{"compound": "TiO2(001) surface", "space_group": "Pnma", "system": "film thickness 13.6 Å", "method": "LDA", "ionization energy [eV]": 6.81, "measured": "TiO2 (P42/mnm): ionisation energy 7.36 eV (single crystal, (001) face, photoelectron spectroscopy)"}
{"compound": "HfZrN2", "space_group": "P-6m2", "method": "PBE", "density of states within about 0.4 eV of the Fermi energy [states/eV per atom]": 0.276}
{"compound": "LiAgReI6", "space_group": "R3", "system": "two-dimensional crystal, layer count 1", "method": "r2SCAN", "ionization energy [eV]": 5.95}
{"compound": "SnPtS4", "space_group": "C2/m", "system": "sheet, 2 layers", "method": "HSE06@PBE", "calculated minimum direct band gap [eV]": 2.001}